First-principles data

Task: estimate the TM result for neutral antisite Ga on the Na sublattice (Ga_Na) in sodium tetrabromogallate (Pnma) (24-atom cell).
Answer: calculated width of the largest electronic gap close to EF 3.244 eV and calculated occupied-unoccupied gap 3.244 eV

Q: What does HSE06 give for O substituting for F (4-fold site) in CsPb2F5 (I4/mmm) (1 in 20)?
A: The calculated width of the largest electronic gap close to EF is 3.309 eV and the calculated occupied-unoccupied gap is 0.000 eV.

Task: estimate the HSE06 result for Pd at the Zn position (Pd_Zn) in pyrite-type zinc dioxide (1 in 16).
Answer: calculated width of the largest electronic gap close to EF 3.095 eV, calculated occupied-unoccupied gap 3.095 eV, total magnetization of the cell 2 μB and max. atomic spin moment ms 1.367 μB
In experiments on ZnO2 (Pa-3), the band gap is 4.6 eV (nanostructure, optical absorption).

Q: What does DD-PBE0 give for Cl at the Br position (Cl_Br) (site 2 of 2) in CaHBr2 (P-1) (1 in 16)?
A: The calculated width of the largest electronic gap close to EF is 8.768 eV and the calculated occupied-unoccupied gap is 8.768 eV.

Q: What does SCAN0 give for In3Ga5Se4S4 (P1)?
A: The calculated width of the largest electronic gap close to EF is 2.641 eV and the calculated occupied-unoccupied gap is 2.641 eV.

Task: estimate the HSE06 result for Pd substituting for Sb (3-fold site) in stibnite Sb2S3 (Pnma) (1 in 16).
Answer: calculated width of the largest electronic gap close to EF 1.272 eV and calculated occupied-unoccupied gap 0.000 eV
As measured, undoped Sb2S3 (orthorhombic stibnite, Pnma) has a band gap of 1.7 eV (single crystal, optical absorption).

Q: What does HSE06 give for Sr at the K position (Sr_K) in cubic potassium metatantalate (25% Sr)?
A: The calculated width of the largest electronic gap close to EF is 3.710 eV and the calculated occupied-unoccupied gap is 0.000 eV.
In the lab, KTaO3 (Pm-3m) shows a band gap of 3.6 eV (n-type).

Q: What does CAM-B3LYP give for MgGaAlSe2Te2 (P1)?
A: The calculated width of the largest electronic gap close to EF is 5.084 eV and the calculated occupied-unoccupied gap is 5.084 eV.

Q: What does sX-LDA give for a sheet of SiBiTe3?
A: The calculated width of the largest electronic gap close to EF is 1.646 eV and the calculated occupied-unoccupied gap is 1.646 eV.

Task: estimate the HSE06 result for Ce at the Ba position (Ce_Ba) in SrSi2-type barium silicide (1 in 8).
Answer: calculated width of the largest electronic gap close to EF 0.269 eV, calculated occupied-unoccupied gap 0.000 eV and max. atomic spin moment ms 1.063 μB
In the lab, undoped BaSi2 (orthorhombic) shows a band gap of 1.3 eV (polycrystal, resistivity vs temperature).

Q: What does GW (G0W0@r²SCAN) give for Zn at the Cd position (Zn_Cd) in Cs2CdNiF6 (Fm-3m) (1 in 4) (remark: not the ground state)?
A: The calculated width of the largest electronic gap close to EF is 5.793 eV and the calculated occupied-unoccupied gap is 5.793 eV.

Task: estimate the PBEsol result for Ru at the Zn position (Ru_Zn) (site 2 of 2) in 4H-zinc monosulfide (1 in 16) (remark: doubtful).
Answer: calculated width of the largest electronic gap close to EF 0.227 eV
When undoped ZnS (4H, P63mc) is measured, the band gap is 3.85 eV.

Task: estimate the r²SCAN+D3(BJ)-ATM result for Rh at the Ge position (Rh_Ge) (site 1 of 3) in triclinic CaGe2O5 (1 in 8) (remark: doubtful).
Answer: calculated width of the largest electronic gap close to EF 1.502 eV

Q: What does mBEEF give for InAl7P2As6 (R3m)?
A: The calculated width of the largest electronic gap close to EF is 1.953 eV and the calculated occupied-unoccupied gap is 1.953 eV.

Task: estimate the HSE06 result for Zn substituting for Al in Al2Se3 (I41md) (1 in 16).
Answer: calculated width of the largest electronic gap close to EF 3.221 eV and calculated occupied-unoccupied gap 0.000 eV
In experiments on undoped Al2Se3 (wurtzite, P63mc), the band gap is 3.1 eV (298 K).

Task: estimate the MN15 result for SbTe (P-3m1) (remark: doubtful).
Answer: calculated width of the largest electronic gap close to EF 0.785 eV and calculated occupied-unoccupied gap 0.785 eV

Task: estimate the HISS+SOC result for a neutral S vacancy (V_S) (site 4 of 6) in HfSn4S6Se4 (P3m1) (45-atom cell).
Answer: calculated width of the largest electronic gap close to EF 1.117 eV and calculated occupied-unoccupied gap 1.117 eV

Task: estimate the HSE06 result for MgCrP2O7 (C2).
Answer: calculated width of the largest electronic gap close to EF 4.143 eV, calculated occupied-unoccupied gap 4.143 eV and max. atomic spin moment ms 3.405 μB

Task: estimate the HISS result for a sheet of TaMoSe3Te.
Answer: calculated width of the largest electronic gap close to EF 0.997 eV and calculated occupied-unoccupied gap 0.637 eV

Task: estimate the HSE06 result for a neutral Ge interstitial in SrGeN2 (P21/c) (32-atom cell).
Answer: calculated width of the largest electronic gap close to EF 2.816 eV and calculated occupied-unoccupied gap 2.816 eV

Q: What does r²SCAN+D3(BJ) give for HfSn3S5Se3 (Pm)?
A: The calculated width of the largest electronic gap close to EF is 0.641 eV and the calculated occupied-unoccupied gap is 0.641 eV.

Q: What does HISS give for neutral antisite Sb on the P sublattice (Sb_P) (site 2 of 3) in Ga7P3As2Sb2 (Cm) (42-atom cell)?
A: The calculated width of the largest electronic gap close to EF is 0.537 eV and the calculated occupied-unoccupied gap is 0.537 eV.

Task: estimate the PBEsol+U result for Ca6TiO8 (Fm-3m).
Answer: calculated width of the largest electronic gap close to EF 3.827 eV and calculated occupied-unoccupied gap 3.827 eV

Q: What does HSE06 give for a neutral Ba vacancy in Ba2SrReO6 (R-3) (30-atom cell) (remark: doubtful: the moment doesn't fit the electron count, so bands are partly filled on this k-mesh)?
A: The calculated width of the largest electronic gap close to EF is 2.912 eV, the calculated occupied-unoccupied gap is 0.000 eV, the total magnetization of the cell is 0.500 μB and the max. atomic spin moment ms is 0.176 μB.

Q: What does r²SCAN give for InAl3P3As (R3m)?
A: The calculated width of the largest electronic gap close to EF is 1.555 eV and the calculated occupied-unoccupied gap is 1.555 eV.

Task: estimate the HSE06 result for SnSi11 (C222).
Answer: calculated width of the largest electronic gap close to EF 1.026 eV and calculated occupied-unoccupied gap 1.026 eV

Task: estimate the r²SCAN-L result for Pd at the Zn position (Pd_Zn) in kesterite-type CZGeS (1 in 5) (remark: doubtful: the moment doesn't fit the electron count, so bands are partly filled on this k-mesh).
Answer: calculated width of the largest electronic gap close to EF 0.490 eV and calculated occupied-unoccupied gap 0.000 eV
In the lab, undoped Cu2ZnGeS4 (I-4) shows a band gap of 2.11 eV (10 K, optical transmission).

Q: What does PBEsol give for S at the Cl position (S_Cl) in LiAg3Cl4 (I-42m) (12.5% S)?
A: The calculated width of the largest electronic gap close to EF is 1.504 eV and the calculated occupied-unoccupied gap is 0.000 eV.

Task: estimate the HISS result for a neutral interstitial O atom (O_i) in RbLiTe (P4/nmm) (48-atom cell).
Answer: calculated width of the largest electronic gap close to EF 3.221 eV and calculated occupied-unoccupied gap 3.221 eV

Q: What does r²SCAN+D3(BJ) give for AlICl6 (P21)?
A: The calculated width of the largest electronic gap close to EF is 2.534 eV and the calculated occupied-unoccupied gap is 2.534 eV.

Q: What does HSE06 give for Sr at the Ba position (Sr_Ba) (10-fold site) in barium orthovanadate (R-3m) (8.33% Sr)?
A: The calculated width of the largest electronic gap close to EF is 5.461 eV and the calculated occupied-unoccupied gap is 5.461 eV.
Experiment gives undoped Ba3V2O8 (R-3m) a band gap of 3.8 eV (powder, diffuse reflectance).

Task: estimate the HSE06 result for Ga at the Zn position (Ga_Zn) (site 1 of 2) in MgZn4Te5 (I-4m2) (1 in 12).
Answer: calculated width of the largest electronic gap close to EF 1.650 eV and calculated occupied-unoccupied gap 0.000 eV